Calculated properties

According to r²SCAN+D3(BJ)-ATM, C₁₆H₂₄Cl₂N₂O₄ [#2] ((001)-plane biaxial strain: -2%) has a volume of 8.4 Å³/atom. In experiments on unstrained C16H24Cl2N2O4 (P-1), the volume is 8.71 Å³/atom (100 K, diffraction).
According to WC, RbBeP [P63/mmc] has a calculated band gap of 0.64 eV.
At the GGA-PBEsol level, Ta₆NiAs₂ [#189] shows a volume of 16.1 Å³/atom.
According to r²SCAN, W₂CoAl₃ [#166] (+3% (0001) biaxial strain, out-of-plane dimension fixed) has a calculated band gap of 0.00 eV.
At the GGA-PBEsol level, Cs₂RbCuF₆ [#225] shows a volume of 18.8 Å³/atom.
At the PET-OMat-S (machine-learned potential) level, MnNi₂ [#12] shows a shear modulus (Hill average) of 65.03 GPa, a Young's modulus (Hill average) of 168.7 GPa, a Poisson's ratio (Hill average) of 0.297, a longitudinal speed of sound in a polycrystal of 5.227 km/s, a transverse speed of sound in a polycrystal of 2.809 km/s and an elastic Debye temperature of 412.8 K.
According to r²SCAN+D3(BJ), V₂W₂S₇Te [#156] (same cell size and shape as Nb₂W₂S₇Te) has a magnetic moment of 0.16 μB/atom.
At the SevenNet-0 (machine-learned potential) level, Zr₃TaAu₈ [#71] shows a shear modulus (Hill average) of 22.77 GPa, a Young's modulus (Hill average) of 65.23 GPa, a Poisson's ratio (Hill average) of 0.432, a longitudinal speed of sound in a polycrystal of 3.573 km/s, a transverse speed of sound in a polycrystal of 1.235 km/s and an elastic Debye temperature of 157.2 K.
According to rVV10, CoIr₂In₃ [#164] (same cell size and shape as CoNi₂In₃) has a magnetic moment of 0.14 μB/atom.
According to rVV10, SnH₃Br [#36] has a lowest optical phonon at the zone centre (negative if imaginary) of 28.61 cm⁻¹.
At the PET-OMat-S (machine-learned potential) level, Mn₄Co₂SiGe [#115] shows a shear modulus (Hill average) of 101.4 GPa, a Young's modulus (Hill average) of 259.9 GPa, an elastic constant C11 of 353.6 GPa, an elastic constant C12 of 85.15 GPa, an elastic constant C13 of 154.7 GPa and an elastic constant C33 of 286.2 GPa.
According to MACE-MPA-0 (machine-learned potential), FeNi₃Si₂ [#187] (remark: without LO-TO splitting) has a highest zone-center phonon of 357 cm-1.
According to mBEEF, FePtF₆ [#163] (spins antiparallel between neighbouring (0001) planes) (remark: doubtful: it includes the strain energy of another functional's geometry) has an energy relative to the ferromagnetic start of 193.1 meV per Fe atom.
According to rVV10, cuprous telluride (Cu₂Te) [#63] ((010)-plane biaxial strain: -1%) has a calculated band gap of 0.00 eV. In experiments on unstrained Cu2Te (phase not stated), the optical gap is 1.08 eV.
According to r²SCAN, Cd₃Hg₂ZnSe₆ [#156] has a volume of 28.1 Å³/atom.
At the HSE03 level, titanium monoxide (TiO) [#189] (+1.5% (0001) biaxial strain, out-of-plane dimension fixed) shows a density of states within about 0.2 eV of the Fermi level of 0.083 states/eV per atom.
At the r²SCAN level, KCaHgSb [#215] shows a formation energy of -0.76 eV/atom.
At the r²SCAN level, AgCu₂I₄ [#111] ((110)-plane biaxial strain: +1%) shows a lattice constant a of 5.991 Å, a lattice constant c of 6.422 Å, a density of 5.351 g/cm³, a mean distance to the nearest neighbour of 2.625 Å, a shortest distance from I to its first shell of neighbours of 2.593 Å and a longest distance from I to its first shell of neighbours of 2.803 Å.
According to EV93, C₄H₁₀N₂O₄ [#19] ((001)-plane biaxial strain: -1%) has a hole mass (harmonic mean over directions) of 5.289 m_e.
At the GGA-PBEsol level, BeCdSeTe [#115] shows a bulk modulus of 56 GPa.
According to SevenNet-0 (machine-learned potential), W₄Cr₃ [#166] has a shear modulus (Hill average) of 45.43 GPa, a Young's modulus (Hill average) of 129.2 GPa, an elastic constant C11 of 344.9 GPa, an elastic constant C12 of 245.7 GPa, an elastic constant C13 of 232.6 GPa and an elastic constant C33 of 378.7 GPa.
At the PET-OMat-S (machine-learned potential) level, Mn₂Ga₂AlIn [#25] (Pmm2-ordered, unlike-pair fraction 0%) shows an energy relative to the Amm2 order of -3.489 meV/atom.
At the WC level, Sc4O3 [I4/mmm] (on the lattice of Y4O3) shows a density of states within about 0.2 eV of the Fermi level of 0.821 states/eV per atom.
At the rSCAN level, MgCoIrSn [F-43m] (on the lattice of MgRuIrSn) shows a density of states within about 0.2 eV of the Fermi level of 0.458 states/eV per atom, a mean Fermi velocity of 5.832 10⁵ m/s, a spin polarisation near the Fermi level of -4.60 % and a largest spin moment on one atom of 1.384 μB.
According to rVV10, C₃₂H₁₆B₂Co₂O₈ [#2] (+2.4% axial strain in the [100] direction) has an energy relative to the unstrained cell of 0.125 meV/atom and a uniaxial stress, positive in tension of 0.205 GPa.
At the r²SCAN level, W₄CoGaS₈ [#216] shows a calculated band gap of 0.00 eV.
At the GGA-PBEsol level, TiRu₆Al [#25] shows a formation energy of -0.17 eV/atom.
At the LDA+U level, Sr₂UP₂O₁₀ [#12] shows a volume of 13.3 Å³/atom.
At the GGA-PBEsol level, MnFe₈Pd₂Ni [#25] (remark: doubtful) shows a lattice constant a of 3.560 Å, a lattice constant b of 3.625 Å, a lattice constant c of 10.79 Å, a density of 9.220 g/cm³, a mean distance to the nearest neighbour of 2.486 Å and a shortest distance from Pd to its first shell of neighbours of 2.541 Å.
According to mTASK, MnPd₄Pt [#12] ((001)-plane biaxial strain: +2%) has a density of states within about 0.4 eV of the Fermi level of 0.906 states/eV per atom and a largest spin moment on one atom of 4.438 μB.
At the r²SCAN level, Sr₂PbSb₂ [#36] shows an elastic Debye temperature of 157.3 K.
At the PET-OMat-S (machine-learned potential) level, Sr₂Fe₃O₅ [#65] (remark: without LO-TO splitting) shows a highest zone-center phonon of 580 cm-1.